DFT results

At the DFT (LDA) level, Bi2 Mn1 Te4 (R-3m) (under uniaxial strain of +4.5% in the [11-20] direction) (remark: not the ground state) shows a maximum spin magnetic moment on a single atom of 4.610 μB. As measured, unstrained Bi2 Mn1 Te4 (R-3m) has an ordered moment of 4.04 μB (for Mn, 10 K, neutron powder diffraction).